DFT results

Q: What does r2SCAN meta-GGA give for BaU2S5 [#14]?
A: The hole mass (along a) is 5.7 m_e, the hole mass (along b) is 11 m_e and the hole mass (along c) is 38 m_e.

Task: estimate the r²SCAN+rVV10 shifted to the HSE06 gap result for RbLaCdCl6 [#163].
Answer: refractive index at 589 nm (across c) 1.71 and refractive index at 589 nm (along c) 1.68

Q: What does r2SCAN meta-GGA give for Ca3Si8P14 [#14]?
A: The elastic constant (C44) is 49.5 GPa, the elastic constant (C55) is 29.8 GPa, the elastic constant (C66) is 36.4 GPa, the elastic constant (C15) is -2.0 GPa, the elastic constant (C25) is -6.1 GPa and the elastic constant (C35) is -1.7 GPa.

Q: What does r2SCAN meta-GGA give for CuAg3Zn12 [P4/mmm]?
A: The field gradient Vzz (Cu) is 0.51 ×10²¹ V/m², the field gradient's asymmetry (Cu) is 0.00, the quadrupole coupling size (Cu) is 2.73 MHz and the highest NQR line (Cu) is 1.37 MHz.

Q: What does r²SCAN+rVV10 give for boron oxide [#167]?
A: The volume is 9.7 Å³/atom.
Measurements on B2O3 (P3121) find a volume of 9.05 Å³/atom (diffraction).

Q: What does r2SCAN meta-GGA give for PtGaTaO6 [#102]?
A: The electrons per atom (filled shells, Ta 5d) is 2.3, the band centre from the valence band top (filled shells, Ta 5d) is -4.69 eV, the electrons per atom (filled shells, O 2p) is 4.9 and the band centre from the valence band top (filled shells, O 2p) is -3.62 eV.

Q: What does r2SCAN meta-GGA give for Zr4SnC2Bi [#187]?
A: The energy of formation is -0.81 eV/atom.

Q: What does r²SCAN+rVV10 give for Cs2TlAlAs2 [#72]?
A: The energy above hull is 70 meV/atom, the cohesive energy is 2.84 eV/atom, the density is 5.44 g/cm³ and the formation energy with spin-orbit coupling is -0.533 eV/atom.

Task: estimate the r2SCAN meta-GGA result for V5RhGa2 [#115] (remark: metallic, and in good metals electrons carry most of the heat).
Answer: bulk over shear modulus 1.95, longitudinal sound speed 6.59 km/s, transverse sound speed 3.64 km/s, mean sound speed 4.05 km/s, Debye temperature 509 K and minimum lattice thermal conductivity 1.4 W/(m K)

Q: What does r2SCAN meta-GGA give for Ba2CaZn3 [Cmmm]?
A: The states at the Fermi level is 0.71 per eV per atom.

Q: What does r²SCAN+U give for cobalt metagermanate [#148]?
A: The electron density of states mass is 0.38 m_e, the effective density of conduction states at 300 K is 5.9e+18 per cm³, the distance to the next conduction band of its spin is 0.25 eV, the hole mass is 28 m_e, the hole density of states mass is 29 m_e and the effective density of valence states at 300 K is 4e+21 per cm³.

Task: estimate the r²SCAN+rVV10 shifted to the HSE06 gap result for Al(SeH)Se [#28].
Answer: refractive index at 589 nm (along a) 2.28, refractive index at 589 nm (along b) 2.33 and refractive index at 589 nm (along c) 2.41

Task: estimate the r2SCAN meta-GGA result for Au6Ge2Sb [#12].
Answer: volume 19.9 Å³/atom

Task: estimate the r²SCAN+rVV10 result for CsAgThS3 [#63].
Answer: band centre from the valence band top (filled shells, Th 5f) -1.12 eV, electrons per atom (filled shells, S 3p) 4.8 and band centre from the valence band top (filled shells, S 3p) -1.81 eV

Q: What does r2SCAN meta-GGA give for Er3NiGaS7 [#173]?
A: The quadrupole coupling size (Ga) is 1.59 MHz and the highest NQR line (Ga) is 0.795 MHz.

Task: estimate the r2SCAN meta-GGA result for Sr2Rh3Ge5 [#72].
Answer: interband ε2 (0.5 eV) 91, interband ε2 (0.75 eV) 43, interband ε2 (1 eV) 28, interband ε2 (1.25 eV) 23, interband ε2 (1.5 eV) 21 and interband ε2 (2 eV) 16